Computed values

mBEEF run on Mg4Pt2GaSn in P-6m2 finished: electronic density of states near the Fermi level (within about 0.2 eV) = 0.176 states/eV per atom
G0W0+BSE run on RbReO4 in I41/a finished: binding energy E_b of the lowest-energy direct exciton = 3.189 eV, optical gap (lowest bright exciton) = 4.418 eV, BSE refractive index at 589 nm = 1.663
BLYP+D3(BJ) run on Al3Ga3S6TeSe2 in Cm, +3% equibiaxial strain in (001) finished: calculated electronic band gap = 0.63 eV
PBEsol run on Pb2AlTaO6 in Fm-3m finished: ΔE_f = -2.32 eV per atom
PET-OMat-S (machine-learned potential) run on In5PBi4 in I-4, P = 3 GPa finished: V/N = 34.3 Å³ per atom
LDA run on C8H14O6Se2 in P-1 (remark: doubtful: it includes the strain energy of another functional's geometry) finished: ΔE_f = -0.53 eV per atom
PBEsol run on MgSnAs2 in Cm (remark: doubtful: it relaxed to a cell whose proportions differ from the given one's by over 8%) finished: ΔE_f = -0.21 eV per atom
r²SCAN run on Sc8Au6CdIn in C2/m finished: crystal density = 9.152 g/cc, mean distance to the closest neighbouring atom = 2.882 Å, cell length a = 16.09 Å, b-axis lattice constant = 4.831 Å, lattice parameter c = 8.384 Å, angle between the a and c axes of the conventional cell = 99.91 degrees
BEEF-vdW run on Hf3TiP4 in P3m1 finished: V/N = 17.4 Å³ per atom
PBEsol run on IrYF6 in R-3 finished: ΔE_f = -2.66 eV per atom
HISS run on W4Ag in I4/m finished: calculated electronic band gap = 0.00 eV
r²SCAN+rVV10 run on MoTaS4 in P-6m2, -1.5% strain along the [0001] axis, no transverse cell relaxation finished: mean distance to the closest neighbouring atom = 2.436 Å, smallest first-neighbour distance of molybdenum = 2.421 Å, longest Mo–X distance (X = first-shell neighbor) = 2.421 Å
PBEsol run on BiNbO4 in I4_1/amd finished: V/N = 15.5 Å³ per atom; vs experimental value: BiNbO4 (P-1): volume = 13.55 Å³/atom (diffraction)
r²SCAN run on SnSe3 in P4/nmm finished: crystal density = 5.617 g/cc, mean distance to the closest neighbouring atom = 2.757 Å, cell length a = 3.857 Å, lattice parameter c = 14.14 Å, mean distance between the selenium site and the 6 closest atoms = 3.055 Å
PBEsol run on TiNiGe in P-62m, +0.8% equibiaxial strain in (10-10) finished: V/N = 13.6 Å³ per atom
PBEsol run on Sc4Sb2BiP in P-3m1 (remark: without LO-TO splitting) finished: highest phonon wavenumber at q = 0 (without LO–TO splitting) = 287 cm^-1
r²SCAN run on Ni2P2O7 in C2/m finished: mean distance between the nickel site and the 6 closest atoms = 2.091 Å
EAM (force field) run on FeCoPd2 in P3m1 finished: V/N = 13.2 Å³ per atom
SCAN+rVV10 run on BaMo2O4 in Imma finished: maximum site-projected spin moment = 2.264 Bohr magnetons
HSE06 run on BaAu2 in Cmmm finished: calculated electronic band gap = 0.00 eV
HISS+SOC run on In2AlP3 in I4/mmm, on the lattice of In2AlAs3 finished: calculated electronic band gap = 0.00 eV
rev-vdW-DF2 run on Mn2Ga2S5 in P-3m1, FM finished: magnetization M = 1.01 Bohr magnetons per atom
r²SCAN run on Na3CrH6 in C2/m, -1% equibiaxial strain in (001) finished: maximum site-projected spin moment = 2.978 Bohr magnetons, 50th-percentile optical transition energy = 6.788 eV, ΔE vs. the undeformed cell = 0.519 meV per atom, mean in-plane stress σ_∥ (positive = tensile) = -0.698 GPa
SevenNet-0 (machine-learned potential) run on Li2HgGeS3Se in P1, P1 site ordering, fraction of unlike pairs = 50% finished: ΔE_f = -0.70 eV per atom
PET-OMat-S (machine-learned potential) run on Li2FeO4 in Cmcm (remark: not the ground state) finished: G_Hill = 22.40 GPa, VRH Young's modulus = 58.62 GPa, ν (Hill average) = 0.308, longitudinal wave speed c_L in a polycrystal = 5.272 km s⁻¹, polycrystalline shear wave velocity = 2.775 km s⁻¹, Debye temperature from elastic constants = 416.6 K
r²SCAN run on PtNi2In in I-4m2 finished: ΔE_f = -0.20 eV per atom
GFN1-xTB (tight binding) run on Pb3GeSe4 in R-3m finished: minimum optical phonon frequency ω_min at the Γ point (imaginary modes negative) = -193.9 cm^-1
MACE-MPA-0 (machine-learned potential) run on Nb5Co2 in I4/mmm finished: minimum optical phonon frequency ω_min at the Γ point (imaginary modes negative) = 72.13 cm^-1
WC run on Sc2MnCuGa4 in Amm2 finished: electronic density of states near the Fermi level (within about 0.2 eV) = 0.559 states/eV per atom, spin polarization near the Fermi level = -37.50 %, maximum site-projected spin moment = 2.319 Bohr magnetons
PBEsol run on Pb5STe2Se2 in Imm2, uniaxially strained by +1% along [010] finished: calculated lowest direct band-gap energy E_dir = 0.243 eV
HISS run on FeInF6 in R-3m (remark: not the ground state) finished: magnetization M = 0.62 Bohr magnetons per atom
r²SCAN+D3(BJ) run on H8TiAs2F6 in P-3m1 finished: V/N = 11.1 Å³ per atom